crystal	symmetry	case	theory	result	experimental value
C5FeSe5	C2/c	+1% biaxial strain in the (100) plane	DD-RSH-CAM	computed lowest direct band-gap energy E_dir 2.887 eV	-
Ga2Te5	Cmc21	+0.8% uniaxial strain along [100]	GW (G0W0@r2SCAN)	computed lowest direct band-gap energy E_dir 1.485 eV	Ga2Te5 (I4/m): smallest direct gap 1.36 eV (film, optical absorption corrected for scattering)
F4 O2 Rb2 Te1	I4/m	-1.5% uniaxial strain parallel to [100]	DD-r2SCANH	computed lowest direct band-gap energy E_dir 8.719 eV; median optical transition energy 19.04 eV	-
mercury chromite	I4₁/amd	(100) biaxial strain, ε = -1%	r²SCAN	computed lowest direct band-gap energy E_dir 1.443 eV	-